Calculations on CuIrCaSi₂ (I4̄m2, no. 119) with DFT (r2SCAN) yield a formation energy of -0.66 eV per atom. With DFT (PBEsol), we obtain for ZrNaAsO₅ (C2/c, no. 15) (remark: doubtful) a hole mass (harmonic mean over directions) of 0.822 m_e. With DFT (r2SCAN), we obtain for MoCu2 (R-3m) a formation energy of 0.30 eV per atom. Experiment gives CuI (zinc blende (gamma), F-43m) a highest zone-centre phonon of 133.3 cm⁻¹ (single crystal, 10 K, first-order Raman scattering). With optB88-vdW, we obtain for CuI (C2/m, no. 12) (remark: without LO-TO splitting) a highest zone-center phonon frequency of 231 cm⁻¹.